Relaxed structures from a DFT study of Sc on Zr's site in HfZrO4 (Cmmm)

They can include metastable forms and reference structures, such as a clean host or a free molecule. Learned potentials proposed many of the starting structures, and made any amorphous part.

A periodic cell (Hf12O48ScZr11, charge -1), relaxed in DD-RSH-CAM with forces of up to 0.14 eV/Å left:
72
Lattice="6.855 -6.8707 0 -6.855 -6.8707 0 0 0 -9.7154" pbc="T T T"
Hf -3.426 -10.284 -9.707
Hf -3.425 -3.461 -9.709
O -0.003 -12.412 -8.1
Zr 0.001 -10.307 -8.1
O -3.426 -9.005 -8.098
O 3.428 -8.981 -8.1
O 0.005 -8.202 -8.099
Sc -3.427 -6.872 -8.098
Zr 3.429 -6.874 -8.101
O 0.006 -5.542 -8.099
O 3.43 -4.765 -8.1
O -3.427 -4.739 -8.1
Zr 0.001 -3.435 -8.1
O -0.002 -1.331 -8.099
Hf -3.426 -10.285 -6.492
O -1.324 -10.305 -6.478
O 1.327 -10.309 -6.478
Hf -6.822 -6.872 -6.482
O -4.769 -6.873 -6.452
O -2.082 -6.873 -6.452
Hf -0.03 -6.871 -6.48
O 2.098 -6.872 -6.482
O 4.761 -6.872 -6.481
Hf -3.425 -3.462 -6.49
O -1.323 -3.439 -6.478
O 1.327 -3.435 -6.478
O -0.006 -12.411 -4.858
Zr 0.003 -10.307 -4.861
O -3.426 -8.987 -4.854
O 3.429 -8.977 -4.859
O 0.009 -8.204 -4.857
Zr -3.425 -6.87 -4.89
Zr 3.429 -6.873 -4.87
O 0.009 -5.54 -4.858
O -3.426 -4.757 -4.853
O 3.43 -4.766 -4.861
Zr 0.001 -3.436 -4.86
O -0.005 -1.332 -4.858
O -1.327 -10.308 -3.243
O 1.329 -10.308 -3.242
Hf 3.429 -10.297 -3.241
Hf -6.843 -6.872 -3.242
O -4.764 -6.873 -3.242
O -2.087 -6.874 -3.243
Hf -0.008 -6.872 -3.241
O 2.101 -6.871 -3.242
O 4.757 -6.871 -3.242
O -1.326 -3.435 -3.242
O 1.33 -3.436 -3.243
Hf 3.429 -3.448 -3.242
O -0.006 -12.412 -1.626
Zr 0.003 -10.306 -1.623
O -3.426 -8.988 -1.631
O 3.428 -8.977 -1.625
O 0.009 -8.204 -1.627
Zr -3.425 -6.872 -1.594
Zr 3.428 -6.873 -1.614
O 0.009 -5.54 -1.627
O -3.426 -4.758 -1.631
O 3.43 -4.766 -1.623
Zr 0.001 -3.437 -1.623
O -0.005 -1.332 -1.627
O -1.324 -10.305 -0.006
O 1.327 -10.31 -0.006
Hf -6.822 -6.872 -0.002
O -4.767 -6.872 -0.031
O -2.084 -6.873 -0.03
Hf -0.031 -6.871 -0.004
O 2.096 -6.872 -0.002
O 4.762 -6.872 -0.004
O -1.323 -3.438 -0.006
O 1.327 -3.435 -0.006

A periodic cell (Hf12O48ScZr11, net moment 1 μB), relaxed in DD-RSH-CAM with forces of up to 0.10 eV/Å left:
72
Lattice="6.855 -6.8707 0 -6.855 -6.8707 0 0 0 -9.7154" pbc="T T T"
Hf -3.433 -10.279 -9.705
Hf -6.808 -6.872 -9.709
O 4.768 -6.873 -9.698
Hf -3.433 -3.466 -9.705
Sc -3.307 -6.874 -8.163
O -0.002 -12.42 -8.077
Zr 0.004 -10.302 -8.099
O -3.439 -8.983 -8.085
O 3.417 -8.978 -8.103
O 0.007 -8.199 -8.104
Zr 3.364 -6.873 -8.126
O 0.007 -5.546 -8.104
O -3.439 -4.762 -8.085
O 3.417 -4.766 -8.103
Zr 0.004 -3.442 -8.099
O -0.002 -1.325 -8.077
Hf -3.427 -10.294 -6.496
O -1.328 -10.312 -6.479
O 1.327 -10.3 -6.479
O -4.791 -6.873 -6.478
O -2.08 -6.872 -6.453
Hf -0.02 -6.872 -6.483
O 2.082 -6.872 -6.477
O 4.695 -6.872 -6.484
Hf 6.682 -6.872 -6.484
Hf -3.427 -3.452 -6.496
O -1.328 -3.433 -6.479
O 1.327 -3.445 -6.479
O 0.002 -12.42 -4.886
Zr 0.005 -10.303 -4.864
O -3.446 -8.957 -4.876
O 3.422 -8.981 -4.859
O 0.005 -8.198 -4.852
O 0.005 -5.546 -4.852
O -3.447 -4.788 -4.875
O 3.422 -4.764 -4.859
Zr 0.005 -3.441 -4.864
O 0.002 -1.324 -4.886
Zr -3.269 -6.873 -4.789
Zr 3.384 -6.873 -4.845
Hf -6.815 -6.872 -3.254
O -4.727 -6.872 -3.254
O 4.775 -6.872 -3.261
O -1.332 -10.303 -3.25
O 1.326 -10.314 -3.242
Hf 3.422 -10.298 -3.238
O -2.057 -6.872 -3.205
Hf 0.045 -6.872 -3.228
O 2.115 -6.872 -3.22
O -1.332 -3.441 -3.25
O 1.325 -3.43 -3.242
Hf 3.422 -3.447 -3.238
O 0.006 -12.422 -1.627
Zr -0.008 -10.311 -1.623
O -3.428 -8.982 -1.629
O 3.438 -8.984 -1.624
O 0.022 -8.206 -1.627
Zr -3.46 -6.873 -1.575
Zr 3.492 -6.873 -1.615
O 0.021 -5.538 -1.627
O -3.427 -4.763 -1.629
O 3.438 -4.76 -1.624
Zr -0.008 -3.433 -1.623
O 0.006 -1.323 -1.627
O -2.064 -6.873 -0.053
O -1.329 -10.304 0
O 1.323 -10.318 -0.007
O -4.749 -6.873 -0.009
Hf -0.005 -6.872 -0.014
O 2.105 -6.872 -0.031
O -1.329 -3.441 0
O 1.323 -3.427 -0.007
